Within HSE06, Al2SbTe in P-3m1 is found to have a calculated VBM–CBM gap of 1.1 eV.
Within r2SCAN, RhNbO4 in Pca21 is found to have a calculated VBM–CBM gap of 1.4 eV.
cesium iridium oxide (Cs$_2$Ir$_5$O$_{10}$) in P-1, #2 was studied in r2SCAN, where its calculated VBM–CBM gap equals 0.0 eV.
Within r2SCAN, the Hf-Os-Bi compound Hf$_2$OsBi in P4/mmm, #123 is found to have a calculated VBM–CBM gap of 0.0 eV.
LiGaTi2N4 in I-4 was studied in HSE06, where its calculated VBM–CBM gap equals 3.1 eV.
Within HSE06, barium mercury platinum oxide (Ba$_{16}$HgPt$_7$O$_{24}$) in P-1, #2 (nonmagnetic calculation) is found to have a calculated VBM–CBM gap of 1.4 eV.
Within G0W0 with spin-orbit coupling, calcium lutetium zirconium telluride (CaLu$_2$ZrTe$_6$) in Fdd2, #43 is found to have a calculated VBM–CBM gap of 0.9 eV.
Sn6Ge16IrTaO48 in P1 was studied in r2SCANh, where its calculated VBM–CBM gap equals 2.1 eV.
lead gallium oxide (Pb$_5$Ga$_6$O$_{14}$) in Cmc2$_1$, #36 was studied in HSE06, where its calculated VBM–CBM gap equals 3.0 eV.
Within r2SCANh, Li$_{12}$AuZr$_4$Nb$_3$Te$_8$O$_{48}$ in P1, #1 is found to have a calculated VBM–CBM gap of 2.3 eV.
In the lab, GaAl3O6 (alloy, R-3c) shows a band gap of 7.88 eV (film, XPS energy-loss onset). Within HSE06, gallium aluminum oxide (GaAl$_3$O$_6$) in Cm, #8 is found to have a calculated VBM–CBM gap of 5.7 eV.
Within HSE06, cesium titanium tantalum oxide (CsTiTaO$_5$) in Pnma, #62 is found to have a calculated VBM–CBM gap of 4.8 eV.
In5As4P in R3m was studied in HSE06, where its calculated VBM–CBM gap equals 0.5 eV.
Experiment gives MgO (phase not stated) a band gap of 7.8 eV (bulk value, approximate). magnesium oxide in R-3m, #166 was studied in DD-RSH-CAM, where its calculated VBM–CBM gap equals 8.2 eV.
Within GW (G0W0 from r2SCAN), RuOs3P8 in P2/m (start: r²SCAN) is found to have a calculated VBM–CBM gap of 1.1 eV.
Within r2SCAN+U, NaLa$_2$SbO$_6$ in P2$_1$/c, #14 is found to have a calculated VBM–CBM gap of 4.6 eV.